Calculated properties

With r²SCAN-L, we obtain for MnP-type WP (Pnma) a V/N of 15 Å3/atom. Experimentally, it has a volume of 14.39 Å³/atom (diffraction).

Calculations on In2P2S2Te3Se3 (P1) with r²SCAN+D4 yield an average electron effective mass of 0.66 m_0.

With SCAN, we obtain for Mg2NH (R-3m) a calculated band-gap energy of 1.5 eV.

Calculations on antiperovskite Mg3NBi with LDA yield an average electron effective mass of 0.20 m_0.

With HSE, we obtain for hafnium tin carbide (Hf2SnC) (R3m) a V/N of 17 Å3/atom.

With HISS, we obtain for VMo2S5Se (P3m1) a maximum local spin moment of 1.153 μB.

Calculations on lutetium copper silicide (LuCuSi) (P6_3mc) (+2% biaxial strain in the (0001) plane) with r²SCAN yield a lowest optical phonon frequency at Γ (imaginary shown as negative) of 101.1 cm-1.

Calculations on Rb2Li2ZnCdSe4 (C222) with GGA-PBEsol yield a V/N of 25 Å3/atom.